Computed values

- trigonal AlGa₂P₃ [P3m1], (11-20) face, 5.8 Å thin film: HSE06@PBE calculated minimum vertical band gap 1.406 eV
- orthorhombic GaAlInAs₃ [C222₁], (110) face, 11.0 Å thin film: DFT-PBEsol calculated minimum vertical band gap 0.392 eV
- tetragonal ordered Hf₀.₂Zr₀.₈O₂ [I4/m]: DFT-PBEsol calculated minimum vertical band gap 3.673 eV
- HfZrO4 [P21/m], (010) surface, 3.6 Å film: HSE06@PBE calculated minimum vertical band gap 5.483 eV
- orthorhombic In₃AsSb₂ [Imm2], (100) face, 4.6 Å thin film: PBEsol+D3 calculated minimum vertical band gap 1.482 eV
- AlN, (11-20) thin film, roughly 8 angstroms thick: PBE0@PBE calculated minimum vertical band gap 4.644 eV
- rhombohedral CaCl₂ [R-3m], 2D sheet, N = 3 layers: HSE06@PBE calculated minimum vertical band gap 7.147 eV; vs lab value: bulk CaCl2 (Pnnm): band gap 10.5 eV (single crystal, XPS and quantum yield)
- rhombohedral AlYN₂ [R3m], (11-20) face, 6.8 Å thin film: DFT-PBE calculated minimum vertical band gap 1.428 eV
- orthorhombic ordered In₀.₅Ga₀.₅N [Pmn2₁], (100) face, 8.5 Å thin film: HSE06@PBE calculated minimum vertical band gap 1.667 eV; vs lab value: In0.5Ga0.5N (alloy, wurtzite, P63mc): band gap 1.75 eV (film, 295 K, optical absorption)
- rhombohedral AgLaF₄ [R-3m], (11-20) face, 8.3 Å thin film: HSE06@PBE calculated minimum vertical band gap 4.639 eV
- hexagonal SnSSe [P6₃mc], 2D sheet, N = 4 layers: HSE06@PBE calculated minimum vertical band gap 1.484 eV
- monoclinic ordered In₀.₇₅Al₀.₂₅As [Cm], (010) face, 8.4 Å thin film: DFT (LDA) calculated minimum vertical band gap 1.051 eV